{"formula": "Sn8WO12(SO4)7", "sg": "C2", "xc": "r2SCANh", "V/N [Å³ per atom]": 13.5}
{"formula": "cinnabar-type mercury telluride", "xc": "optB86b-vdW", "V/N [Å³ per atom]": 31.0, "lab value": "HgTe (F-43m): volume 33.50 Å³/atom (diffraction)"}
{"formula": "Ba4TiBi4", "sg": "P-43n, #218", "xc": "r2SCAN+rVV10", "V/N [Å³ per atom]": 41.9}
{"formula": "Sc7Hf16TiN16", "sg": "Fmmm", "xc": "r2SCAN", "V/N [Å³ per atom]": 13.9}
{"formula": "SrCaYBiO6", "sg": "P-1", "xc": "r2SCAN+rVV10", "V/N [Å³ per atom]": 14.2}
{"formula": "BaPtSn", "sg": "P213, #198", "xc": "r2SCAN", "V/N [Å³ per atom]": 30.5}
{"formula": "Y7Al24TiO48", "sg": "C2, #5", "xc": "r2SCAN", "V/N [Å³ per atom]": 10.6}
{"formula": "aluminum arsenide (AlAs)", "xc": "r2SCAN", "V/N [Å³ per atom]": 22.9, "lab value": "volume 22.67 Å³/atom (diffraction)"}
{"formula": "Mn4Fe3Al", "sg": "C2/m, #12", "xc": "r2SCAN", "V/N [Å³ per atom]": 13.1}
{"formula": "NaCeMo2O8", "sg": "I-4", "xc": "r2SCAN", "V/N [Å³ per atom]": 13.6}
{"formula": "Sr2CdIrO6", "sg": "P21/c", "xc": "r2SCAN", "V/N [Å³ per atom]": 13.6}
{"formula": "CuMgO2", "sg": "Cmme, #67", "xc": "r2SCAN+rVV10", "V/N [Å³ per atom]": 9.3}
{"formula": "NbVO4", "sg": "Pbcn, #60", "xc": "HSE06", "V/N [Å³ per atom]": 10.7}
{"formula": "Ir2Al3", "sg": "I4/mmm, #139", "xc": "r2SCAN", "V/N [Å³ per atom]": 13.9}
{"formula": "Pr7TiNi8Bi8", "sg": "F-43m, #216", "xc": "HSE06", "V/N [Å³ per atom]": 23.6}
{"formula": "Ag16Cu8PtP7Se32", "sg": "P1, #1", "xc": "r2SCAN", "V/N [Å³ per atom]": 22.9}